Simulation summary

PBEsol run on cubic TiSrO3 (Pm-3m, no. 221) finished: atomic volume = 11.7 A^3/atom; vs expt.: volume 11.91 Å³/atom (diffraction)
LDA run on anatase (TiO2), +2% equibiaxial strain in (001) finished: lowest Γ-point phonon frequency excluding acoustic modes (imaginary reported as negative) = 123.7 cm⁻¹
LDA run on KF (Fm-3m) finished: atomic volume = 17.2 A^3/atom; vs expt.: volume 19.11 Å³/atom (diffraction)
SevenNet-0 (machine-learned potential) run on Rb4GeS4 (P-43m, no. 215), -3% equibiaxial strain in (001) finished: ΔE vs. the undeformed cell = 4.802 meV per atom, half-trace of the in-plane stress tensor (compression negative) = -0.821 GPa
RPBE run on Ni5CuFe2 (Pmmm, no. 47), +1% equibiaxial strain in (001) finished: net magnetization = 1.13 μ_B/atom
PET-MAD-S 1.6+D3(BJ) (machine-learned potential) run on t-Te finished: bulk elastic modulus = 22 GPa; vs expt.: bulk modulus 22 GPa (trigonal)
MACE-MPA-0 (machine-learned potential) run on FeCaO2 (P4/mmm, no. 123) finished: atomic volume = 13.0 A^3/atom; vs expt.: volume 12.69 Å³/atom (diffraction)
PET-OMAD-S (machine-learned potential) run on Si9C (Cm, no. 8) finished: bulk elastic modulus = 101 GPa
PBEsol run on ordered Ga0.125Al0.875N (Pmm2, no. 25), +1% uniaxial strain parallel to [001] finished: ΔE vs. the undeformed cell = 0.566 meV per atom, uniaxial normal stress (compression negative) = 1.788 GPa
PBEsol run on La2CoNbS6 (P4/mmm) finished: formation energy = -1.27 eV/atom
HSE06 run on NbRuBa2O6 (P4/mmm, no. 123) finished: highest spin moment of any atom = 0.829 μ_B
TPSS run on Ta2LiKO6 (R3m, no. 160) finished: calculated energy gap = 2.83 eV
PBEsol run on WGeSi (I4mm, no. 107), external pressure of 3 GPa finished: lowest Γ-point phonon frequency excluding acoustic modes (imaginary reported as negative) = 191.6 cm⁻¹
MACE-MPA-0 (machine-learned potential) run on CuTa (C2/m, no. 12), (010) biaxial strain, ε∥ = +2%, ε⊥ = 0 finished: ΔE vs. the undeformed cell = 12.51 meV per atom, half-trace of the in-plane stress tensor (compression negative) = 6.208 GPa
MACE-MPA-0 (machine-learned potential) run on vysotskite (PdS) (P42/m, no. 84) finished: single-crystal elastic constant C44 = 25.85 GPa, Poisson's ratio νH in the Hill approximation = 0.374, longitudinal wave velocity of the polycrystalline aggregate = 4.929 km s⁻¹, polycrystalline transverse sound velocity = 2.209 km s⁻¹, elastic-constant Debye temperature TD = 283.1 K
r²SCAN run on SnTiBa2O6 (P4/mmm, no. 123), -1% equibiaxial strain in (110) finished: lattice parameter along the a axis = 5.736 Å, unit cell dimension c = 4.038 Å, density ρ = 6.717 g cm⁻³, average nearest-neighbour interatomic distance = 2.162 Å, distance from titanium to the closest atom in its first coordination shell = 1.959 Å, maximum first-shell bond length around titanium = 2.019 Å